Q: What does r2SCAN+D3(BJ) give for Li2RuBr6 [P-31m]?
A: The spin polarisation near the Fermi level is -100 % and the largest spin moment on one atom is 1.431 μB.

Task: estimate the M11 result for KSO4 [P-1].
Answer: computed widest gap near the Fermi level 12.20 eV and computed gap between filled and empty levels 12.20 eV

Task: estimate the LDA result for a neutral Tl-on-La antisite in LaHg2Tl [Fm-3m] (32-atom cell).
Answer: density of states within about 0.4 eV of the Fermi level 0.422 states/eV per atom

Task: estimate the AM05 result for Ga2Al2B3As7 [I-4m2] (remark: doubtful: it includes the strain energy of another functional's geometry).
Answer: energy of formation -0.03 eV/atom

Q: What does sX-LDA give for a Zr atom occupying a Ca lattice site (6-fold site) in Ca4IrO6 [R-3c] (1-in-16 replacement)?
A: The computed widest gap near the Fermi level is 2.395 eV, the computed gap between filled and empty levels is 1.205 eV, the net spin moment of the cell is 2 μB and the largest spin moment on one atom is 0.783 μB.

Q: What does PBEsol give for the (010) facet of Rb2LiAs [Cmcm] (slab thickness = 12.3 Å)?
A: The surface energy is 0.55 J/m2.

Q: What does r2SCAN+rVV10 give for Mn substituting for Ir in V6IrNi [Pm-3] (1 in 4)?
A: The density of states within about 0.4 eV of the Fermi level is 0.905 states/eV per atom.

Task: estimate the PBEsol result for a neutral Ru-on-Al antisite (site 2 of 6) in Ru4IrNiAl6 [P4mm] (48-atom cell, from the pure elements).
Answer: defect formation energy 2.74 eV

Q: What does MACE-MPA-0 (machine-learned potential) give for BaHfAs2O8 [C2/m]?
A: The energy of formation is -2.39 eV/atom.

Task: estimate the HSE06 result for AgTlI2 [I4/mcm].
Answer: computed band gap 2.24 eV

Task: estimate the LDA result for the (010) facet of Ni2SnSb [Pbcm] (slab thickness = 10.2 Å).
Answer: work function 4.62 eV

Q: What does HSE06+D3(BJ) give for WSSe [Pnma]?
A: The computed smallest direct gap is 1.911 eV and the hole mass (harmonic mean over directions) is 0.696 m_e.
In the lab, WSSe (alloy, P63/mmc) shows an optical gap of 1.77 eV (1 layer, micro-photoluminescence peak).

Q: What does LDA give for a Ga atom occupying a Ge lattice site (site 6 of 6) in Ge11C [C2] (1-in-22 replacement) (remark: doubtful: it includes the strain energy of another functional's geometry)?
A: The substitution energy is -0.03 eV.

Task: estimate the LDA result for the (001) surface of Sc2Te3 [Fddd] (6.1 Å film).
Answer: ionization energy 5.10 eV

Q: What does HSE06+BSE give for a nanosheet of RhSbSe4 [C2/m] (1 layer thick)?
A: The binding energy of the lowest direct exciton is 0.534 eV.

Task: estimate the HSE06 result for a Re atom occupying a Sc lattice site in 2H-ScCuO2 [P63/mmc] (x_Re = 12.5%) (remark: doubtful).
Answer: computed widest gap near the Fermi level 1.460 eV
Experiment gives undoped ScCuO2 (phase not stated) an optical gap of 3.3 eV.

Q: What does PET-MAD-S 1.6 (machine-learned potential) give for Li4Al3GaSe8 [I-4m2]?
A: The energy of formation is -1.20 eV/atom.

Q: What does r2SCAN give for In3NPSb [Cm]?
A: The computed band gap is 0.00 eV.

Task: estimate the SCAN result for a Lu atom occupying a Nb lattice site in A15 triniobium aluminide (x_Lu = 16.7%).
Answer: density of states within about 0.4 eV of the Fermi level 1.110 states/eV per atom

Task: estimate the r2SCAN+SOC result for the (100) facet of Zr3TiN4 [I4/mmm] (slab thickness = 6.7 Å).
Answer: surface energy 1.50 J/m2

Task: estimate the BEEF-vdW result for a Nb atom occupying a Sc lattice site in ScAu2Zn [Fm-3m] (x_Nb = 12.5%).
Answer: density of states within about 0.4 eV of the Fermi level 0.522 states/eV per atom

Task: estimate the HSE06 result for a nanosheet of Bi2Sb2Ga2Te9 [C2/m] (layer count 2).
Answer: computed band gap 0.49 eV

Task: estimate the HSE06 result for the (10-10) facet of CdZn2S2Se [P63mc] (slab thickness = 6.8 Å).
Answer: mean distance to the nearest neighbour 2.351 Å, distance between the film's outermost nuclei 5.313 Å and shortest distance between two atoms 2.219 Å

Q: What does HSE06 give for the (0001) facet of Au3Ag3Ga [P63/m] (slab thickness = 11.8 Å)?
A: The density of states within about 0.2 eV of the Fermi level is 0.275 states/eV per atom.

Task: estimate the LDA result for a Fe atom occupying a Sn lattice site in Au5Sn [R32] (1-in-4 replacement) (remark: doubtful).
Answer: density of states within about 0.4 eV of the Fermi level 0.431 states/eV per atom and net spin moment of the cell 3.387 μB

Q: What does HSE06 give for a neutral Al-site vacancy (12-fold site) in CoAl3 [Cmcm] (supercell of 24 atoms)?
A: The spin polarisation near the Fermi level is -2.79 %, the net spin moment of the cell is 3.315 μB and the largest spin moment on one atom is 0.829 μB.

Q: What does r2SCAN give for La4Cu8Ge2Sb5P [I-42m]?
A: The energy of formation is -0.63 eV/atom.

Q: What does HISS+SOC give for ReWCr10 [P-1]?
A: The volume is 11.9 Å³/atom.

Q: What does r2SCAN give for a slab model of the (110) surface of Cs2Rh2NiS4 (~8 Å thick, indexed on the ordered crystal's axes, outermost S replaced by O)?
A: The net moment is 0.15 μB/atom.

Task: estimate the HISS result for the (100) facet of Sc4CS3 [I4/mmm] (slab thickness = 7.6 Å).
Answer: density of states within about 0.2 eV of the Fermi level 0.270 states/eV per atom

Task: estimate the r2SCAN result for Ge substituting for As in GaAs [P42/mnm] (1 in 16).
Answer: lattice constant a 6.909 Å, lattice constant c 4.026 Å, mean distance from the doped site to its 4 nearest neighbours 2.427 Å and change in volume per atom 0.054 %

Q: What does r2SCAN+D3(BJ) give for the (110) facet of TiVRuSn [F-43m] (slab thickness = 6.7 Å)?
A: The net moment is 0.75 μB/atom.